{"formula": "CaLaZr2O6", "sg": "R32, rhombohedral", "xc": "SevenNet-l3i5 (machine-learned potential)", "formation energy from the elements [eV atom⁻¹]": -3.18}
{"formula": "NaSbTe2", "sg": "P4mm, tetragonal", "xc": "DFT-HSE06", "formation energy from the elements [eV atom⁻¹]": -0.47}
{"formula": "zinc-blende ZnS", "sg": "F-43m", "measured": "volume 19.09 Å³/atom (diffraction)", "xc": "WC", "cell volume per atom [Å³/atom]": 19.6}
{"formula": "MnPd3O6", "sg": "Cmmm", "xc": "DFT-PBEsol", "magnetic moment [μB/atom]": 0.39}
{"formula": "Li2TlPO4", "sg": "I-42m, tetragonal", "xc": "DFT-PBEsol", "calculated direct band gap [eV]": 3.378}
{"formula": "Sn2BiSbSe5", "sg": "Cm, monoclinic", "xc": "DFT-PBEsol", "lowest ω_opt(Γ) (< 0 if imaginary) [cm⁻¹]": 29.36}
{"formula": "AgVF6", "sg": "C2/m, monoclinic", "case": "-1% strain applied along the [010] axis", "xc": "DFT-PBEsol", "energy difference ΔE with respect to the unstrained lattice [meV atom⁻¹]": 0.054, "uniaxial stress (tension positive) [GPa]": -0.088}
{"formula": "cubic inverse perovskite Ca3GeO", "xc": "DFT-r2SCAN", "remark": "without LO-TO splitting", "top zone-centre optical mode [cm⁻¹]": 347}